How well do first-principles methods describe RbGeCl3 (P21/m)?

Band gap. Calculations give 3.99 eV with r2SCAN+rVV10, 4.62 eV with DFT-HSE06, 3.60 eV with DFT-PBE, 3.50 eV with DFT-PBEsol, 4.51 eV with HSE06@PBE, 6.11 eV with DD-RSH-CAM with spin-orbit coupling, 3.91 eV with MS2, 3.48 eV with DFT (LDA), 3.62 eV with rev-vdW-DF2, 4.51 eV with HSEsol, 3.61 eV with PBE+D3(BJ), 3.94 eV with SCAN and 4.08 eV with DFT-r2SCAN. In the lab it is 3.9 eV (optical gap, powder, UV-visible absorption edge).

Volume. Calculations give 34.45 Å³/atom with DFT-PBE, 33.3 Å³/atom with DFT-HSE06, 31.03 Å³/atom with DFT-r2SCAN, 34.3 Å³/atom with PET-OMat-S (machine-learned potential), 30.21 Å³/atom with PET-OMAD-S (machine-learned potential), 29.76 Å³/atom with DFT-PBEsol, 31.35 Å³/atom with PET-MAD-S 1.6 (machine-learned potential), 30.35 Å³/atom with HSEsol, 30.39 Å³/atom with rev-vdW-DF2 and 29.56 Å³/atom with r2SCAN+rVV10. Experiment gives 30.86 Å³/atom (diffraction).